| crystal | space group | system | experiment | functional | remark | result |
|---|---|---|---|---|---|---|
| TiSSe | P3m1, No. 156 | - | - | optB88-vdW | - | electronic density of states near the Fermi level (within about 0.2 eV) 0.244 states/eV per atom; average Fermi velocity 3.572 10⁵ m/s |
| Ni3Fe5 | Cmm2, No. 35 | 12 GPa | - | DFT (PBEsol) | - | electronic density of states near the Fermi level (within about 0.2 eV) 0.992 states/eV per atom; electron spin polarization in an energy window around E_F 4.05 %; maximum local spin moment 2.356 μB |
| tetragonal PbTiO3 | P4mm | +3% uniaxial strain along [100], other dimensions held | - | hybrid DFT (HSE06) | - | theoretical band gap E_g 3.29 eV |
| MoHfS4 | Cmmm, No. 65 | - | - | PET-OMat-S (machine-learned potential) | without LO-TO splitting | highest Γ-point phonon frequency 413 cm-1 |
| Ti4VCN4 | R3m, No. 160 | [0001] axis strained uniaxially by -1% | - | GFN1-xTB (tight binding) | - | strain-induced change in total energy 0.601 meV per atom; uniaxial stress (+ tensile, − compressive) -2.863 GPa |
| molybdenum monophosphide | P6_3/mmc, No. 194 | 10 GPa | MoP (P-6m2) at ambient pressure: volume 14.35 Å³/atom (diffraction) | PET-MAD-S 1.6 (machine-learned potential) | - | mean atomic volume 13.7 Å³/atom |
| Sb8Te9 | R-3m, No. 166 | - | a = 4.274, c = 102.69 Å (293 K, diffraction) | PBE+D3(BJ) | - | density ρ 6.616 g/cm3; average nearest-neighbour interatomic distance 3.020 angstrom; lattice parameter a 4.286 angstrom; c lattice constant 100.5 angstrom; average distance from the Sb site to its first coordination shell 3.056 angstrom |
| BeS2 | Cccm, No. 66 | - | - | SCAN | - | effective mass of electrons 0.31 m₀ |